Crystal & Symmetry & System & Theory & Remark & Result & measured \\
\hline
HfTi$_{2}$N$_{3}$ & #12 & (010)-plane biaxial strain: +0.5% & DFT (LDA) & - & near-Fermi-level density of states (DOS, window half-width ≈ 0.4 eV) 0.376 states/eV per atom; elastic strain energy 1.126 meV atom⁻¹; average in-plane normal stress (+ tensile, − compressive) 3.479 GPa & - \\
InAsO4 & P21/c & - & SevenNet-l3i5 (machine-learned potential) & - & V/N 11.3 Å^3/atom & - \\
KCu3S2 & R-3m & - & PET-OMAD-S (machine-learned potential) & - & formation energy -0.33 eV atom⁻¹ & - \\
alpha-MoO$_{3}$ & - & (010)-plane biaxial strain: +0.8% & r2SCAN+rVV10 & - & length of lattice vector a 13.79 Å; lattice parameter b 3.678 Å; unit-cell edge length c 3.934 Å; mass per unit volume 4.792 g/cm^3; mean nearest-neighbour distance 1.759 Å; shortest center-to-vertex distance in the O coordination polyhedron 1.675 Å & MoO3 (orthorhombic alpha, Pnma): a = 3.97, b = 13.86, c = 3.71 Å (Pbnm setting, X-ray diffraction, on the paper's own axes); unstrained MoO3 (molybdite, orthorhombic, Pnma): density = 4.692 g/cm³ (294 K) \\
SnMoSe3Te & Pm & - & DFT (LDA) & - & formation energy -0.20 eV atom⁻¹ & - \\
TiWMn$_{4}$ & #164 & - & DFT-r2SCAN & doubtful: it includes the strain energy of another functional's geometry & formation energy 0.09 eV atom⁻¹ & - \\
SrLaVO$_{4}$ & #63 & - & DFT-r2SCAN & - & mass per unit volume 6.024 g/cm^3; mean nearest-neighbour distance 2.116 Å; length of lattice vector a 5.454 Å; lattice parameter b 12.62 Å; unit-cell edge length c 5.471 Å & - \\
ZrGa2F8 & C2/m & - & DFT-HSE06 & - & mass per unit volume 3.978 g/cm^3; mean nearest-neighbour distance 1.964 Å; length of lattice vector a 8.648 Å; lattice parameter b 7.170 Å; unit-cell edge length c 5.162 Å; β (conventional cell) 93.57 deg & - \\
Hf$_{4}$Ru$_{5}$Li & #123 & - & r2SCAN+SOC & - & V/N 16.0 Å^3/atom & - \\
ordered PbZr$_{0.5}$Ti$_{0.5}$O$_{3}$ & #99 & - & MACE-MPA-0 (machine-learned potential) & - & V/N 14.3 Å^3/atom & - \\
MnCo$_{2}$Ga$_{3}$ & #123 & at 12 GPa & WC & - & V/N 11.4 Å^3/atom & - \\
WPtGe & #62 & - & DFT-PBEsol & - & bulk modulus B$_{0}$ 248 GPa & - \\
SnPt$_{2}$SSe$_{5}$ & #156 & - & HSE06+D3(BJ) & - & calculated band gap E$_{g}$ 0.00 eV & - \\
FePd$_{4}$Si$_{2}$ & #166 & - & DFT-PBEsol & - & mass per unit volume 9.123 g/cm^3; mean nearest-neighbour distance 2.464 Å; length of lattice vector a 4.119 Å; unit-cell edge length c 19.98 Å; average first-shell bond length around the Pd site 2.720 Å & - \\
C$_{5}$H$_{5}$BrClN & #29 & at 0.5 GPa & rVV10 & doubtful & hole effective mass (harmonic mean over directions) 3.857 m_0 & - \\
MoCr$_{2}$Ge & #40 & (010)-plane biaxial strain: -1% & DFT-r2SCAN & - & V/N 12.8 Å^3/atom & - \\
Zr$_{2}$PdNi$_{3}$In$_{2}$ & #115 & - & DFT-PBEsol & - & formation energy -0.51 eV atom⁻¹ & - \\
Co$_{4}$N & #221 & uniaxial strain ∥ [001]: +2% & DFT-PBEsol & - & near-Fermi-level density of states (DOS, window half-width ≈ 0.2 eV) 1.349 states/eV per atom; near-E$_{F}$ spin polarization -78.76 %; maximum atom-resolved spin moment 1.905 μ_B; magnetocrystalline anisotropy per atom (positive favours an easy axis over an easy plane) -0.012 meV atom⁻¹; uniaxial magnetocrystalline anisotropy constant K$_{u}$ (positive for easy axis) -0.198 MJ/m³; orbital contribution to the magnetic moment of the most magnetic element 0.064 μ_B & Co4N (Pm-3m): ordered moment = 1.48 μB (film, for Co, 300 K, XMCD) \\
PdGa$_{5}$ & #140 & +2.25% [110]/[001] shear strain & PET-OMAD-S (machine-learned potential) & - & elastic strain energy 0.556 meV atom⁻¹; shear stress component 0.473 GPa & - \\
UCu$_{2}$Si$_{2}$ & #129 & (100)-plane biaxial strain: +3% & DFT-r2SCAN & - & near-Fermi-level density of states (DOS, window half-width ≈ 0.2 eV) 0.694 states/eV per atom; near-E$_{F}$ spin polarization 54.87 %; maximum atom-resolved spin moment 2.368 μ_B & unstrained UCu2Si2 (I4/mmm): ordered moment = 2 μB (for U, neutron powder diffraction) \\
Ga3AlNAs3 & P3m1 & - & DFT-PBEsol & - & V/N 19.8 Å^3/atom & - \\
Be$_{3}$CdS$_{4}$ & #215 & - & DFT-HSE06 & - & V/N 16.8 Å^3/atom & - \\
NiCoSi & #129 & - & DFT-r2SCAN & doubtful & V/N 11.3 Å^3/atom & - \\
C$_{4}$F$_{6}$ & #166 & at 3 GPa & DFT (LDA) & doubtful & hole effective mass (harmonic mean over directions) 5.365 m_0 & - \\